At the r2SCAN level, O6Sn3W [R3m, no. 160] shows a V/N of 18.2 Å³ per atom.

At the r2SCAN+U level, BaCo2O4 [Imm2] shows a V/N of 15.3 Å³ per atom.

According to r2SCAN+rVV10, ILaMn [P-3m1, no. 164] has a magnetic moment per atom of 0.00 μ_B/atom.

At the r2SCAN level, BaSi2 [P6/mmm, no. 191] shows a theoretical density of 4.25 g/cm^3, an energy of cohesion of 4.18 eV/atom and a total density of states (TDOS) at EF of 0.62 per eV per atom. When BaSi2 (orthorhombic BaSi2 type, Pnma) is measured, the density is 3.54 g/cm³.

According to r2SCAN+rVV10, TlSbO3 [P-31c] has a V/N of 17.2 Å³ per atom. Measurements on TlSbO3 (P6322) find a volume of 17.40 Å³/atom (diffraction).

According to HSE06+D3, BrF2Lu [Cmcm, no. 63] has a V/N of 17.6 Å³ per atom.

According to r2SCAN, Cl3NaSn [R3m, no. 160] has a V/N of 33.2 Å³ per atom.

According to r2SCAN, BeGeTaW5 [Pmm2, no. 25] has a ΔHf of 0.06 eV/atom.

At the r2SCAN level, CsSnO2F [P4/mmm] shows a magnetic moment per atom of 0.00 μ_B/atom.

At the PBE level, BEr2Ir6 [Fm-3m, no. 225] shows an incompressibility of 230 GPa.

At the r2SCAN level, InNi4Zn [Amm2, no. 38] shows a V/N of 12.3 Å³ per atom.

According to r2SCAN+U, F8Mn3 [C2/m, no. 12] has a V/N of 13.1 Å³ per atom.

According to the free ion's multiplets, EuO7RbTa2 [P4/mmm, no. 123] has a free-ion μ_eff of the f ion at 300 K of 3.1 μB.

According to r2SCAN, F3O3PSr2 [Cc, no. 9] has a ΔHf of -3.46 eV/atom.

At the r2SCAN+U level, Ba2MoO6V [I4/mmm, no. 139] shows a theoretical density of 6.59 g/cm^3 and a signed distance to the hull of all other phases (positive above) of 43 meV per atom.

According to HSE06, Au2I3Tl [P-421m, no. 113] has a calculated bandgap energy of 1.71 eV.

According to r2SCAN, RaMgAcTaO6 [P42/mmc] has a ΔHf of -3.34 eV/atom.

According to r2SCAN, ordered W0.25Mo0.75O2 [P1, no. 1] has a theoretical density of 7.55 g/cm^3, a signed distance to the hull of all other phases (positive above) of -11 meV per atom, an energy of cohesion of 6.08 eV/atom and a total density of states (TDOS) at EF of 0.17 per eV per atom.

At the PBE level, MoN4Si2 [P63/mmc, no. 194] shows a theoretical density of 4.33 g/cm^3 and an energy of cohesion of 6.14 eV/atom.

According to r2SCAN+rVV10, Ra2CaBr6 [I4/m] has a ΔHf of -2.37 eV/atom.

According to r2SCAN, Ag2SnTe3 [Cc, no. 9] has a ΔHf of -0.16 eV/atom.

At the r2SCAN level, Au3Cs3Sb2 [I-43m, no. 217] shows a V/N of 36.6 Å³ per atom.

At the r2SCAN+rVV10 level, Ca2FeGaO5 [Ima2, no. 46] shows a ΔHf of -2.58 eV/atom.

According to r2SCAN, skutterudite CeFe4P12 has a calculated lowest direct bandgap of 0.60 eV. Experiment gives it a band gap of 0.13 eV (filled skutterudite, single crystal, fit to activated behaviour).